{"compound": "InN5Sc3Y", "space_group": "Cm", "system": "+3.6% uniaxial deformation along [010], cell otherwise fixed", "method": "PET-OMat-S+D3(BJ) (machine-learned potential)", "strain energy [meV/atom]": 17.00, "uniaxial tensile stress (negative in compression) [GPa]": 12.00}
{"compound": "Cu2O2Pb", "space_group": "C2/c", "system": "(010) in-plane biaxial strain of -2.25%, no out-of-plane cell relaxation", "method": "PBE", "average electron effective mass [mₑ]": 0.40}
{"compound": "GeSn2S3Se3", "space_group": "Cm", "system": "on the lattice of ZrSn2S3Se3", "method": "HSE06", "calculated E_g^dir [eV]": 1.434}
{"compound": "ScInSe3", "space_group": "I-4m2", "system": "-3% biaxial strain in the (001) plane", "method": "PBEsol", "strain perpendicular to the (001) plane [%]": 1.476}
{"compound": "Ga2S2Se", "space_group": "Imm2", "system": "+1.2% equibiaxial strain in (100)", "method": "PBE", "maximum first-shell Ga–neighbour separation r_max [angstrom]": 2.376, "strain perpendicular to the (100) plane [%]": -0.206}
{"compound": "FRb", "space_group": "Fm-3m", "system": "at the lattice parameters of CsF", "method": "PBEsol", "mean nearest-neighbor separation [angstrom]": 2.990, "⟨d⟩ from the Rb site to its 6 NNs [angstrom]": 2.990}
{"compound": "GaN3ScY", "space_group": "C2/m", "method": "r2SCAN", "cell volume per atom [Å³/atom]": 12}
{"compound": "MoS4W", "system": "two-dimensional crystal", "method": "PBE+U", "EA [eV]": 4.4}
{"compound": "S8Sn3Zr", "system": "two-dimensional crystal, uniaxially strained in-plane by -0.75%, normal to a shortest lattice vector", "method": "PBE", "in-plane transverse strain [%]": 0.171}
{"compound": "WO3", "space_group": "P4/nmm", "system": "-1.5% biaxial strain in the (100) plane", "method": "PBE0@PBE", "calculated band gap [eV]": 2.8, "expt.": "WO3 (P21/c): band gap 2.6 eV (n-type)"}
{"compound": "AlIrRuTi", "space_group": "P4mm", "system": "P = 3 GPa", "method": "PET-OMat-S+D3(BJ) (machine-learned potential)", "remark": "without LO-TO splitting", "maximum zone-center phonon frequency (no LO-TO splitting) [cm^-1]": 425}
{"compound": "GeO4Si", "space_group": "C2", "system": "(001) in-plane biaxial strain of +1.5%, no out-of-plane cell relaxation", "method": "PBEsol", "remark": "doubtful", "directionally averaged hole effective mass (harmonic mean) [mₑ]": 3.173}
{"compound": "Hg7MgO8", "space_group": "P3m1", "method": "PBEsol", "cell volume per atom [Å³/atom]": 17}
{"compound": "TcW3", "space_group": "Pm-3n", "method": "PBEsol", "ΔH_f [eV/atom]": 0.1}
{"compound": "AuNiSn2", "space_group": "P-3m1", "method": "PBE", "DOS near E_F (about ±0.2 eV) [states/eV per atom]": 0.470, "Fermi velocity averaged over the Fermi surface [10⁵ m/s]": 7.178}
{"compound": "CaIn2Si2", "space_group": "P4mm", "method": "PBEsol", "remark": "doubtful: the k-mesh, or the interpolation on it, may be too coarse", "DOS near E_F (about ±0.2 eV) [states/eV per atom]": 0.170}
{"compound": "SSeSn", "system": "two-dimensional crystal, at the lattice parameters of WSSe", "method": "revPBE", "DOS near E_F (about ±0.2 eV) [states/eV per atom]": 0.643}
{"compound": "HgS2Sn", "space_group": "P4/mmm", "method": "LDA", "cell volume per atom [Å³/atom]": 21}
{"compound": "O5TaV", "space_group": "I4mm", "method": "PW91", "ΔH_f [eV/atom]": -2.5}
{"compound": "cubic K2SiF6", "space_group": "Fm-3m", "system": "+1.6% uniaxial strain along [001]", "method": "BLYP", "cell volume per atom [Å³/atom]": 15, "expt.": "unstrained K2SiF6 (Fm-3m): volume 14.47 Å³/atom (diffraction)"}
{"compound": "Pb2BiTaO6", "space_group": "Pmm2", "method": "rev-vdW-DF2", "average electron effective mass [mₑ]": 0.54}
{"compound": "CaP2Zn2", "space_group": "P-3m1", "system": "+1% equibiaxial strain in (0001)", "method": "SCAN", "directionally averaged hole effective mass (harmonic mean) [mₑ]": 0.248, "strain energy [meV/atom]": 1.970, "average in-plane normal stress (+ tensile, − compressive) [GPa]": 1.778}
{"compound": "AlCGa", "space_group": "F-43m", "method": "r²SCAN+SOC", "density of states at the Fermi energy [states/eV per atom]": 0.283, "Fermi velocity averaged over the Fermi surface [10⁵ m/s]": 10.54}
{"compound": "AlGa2In2N5", "space_group": "C2221", "method": "r2SCAN", "remark": "doubtful: it includes the strain energy of another functional's geometry", "energy relative to the Imm2 ordering [meV/atom]": -1.129}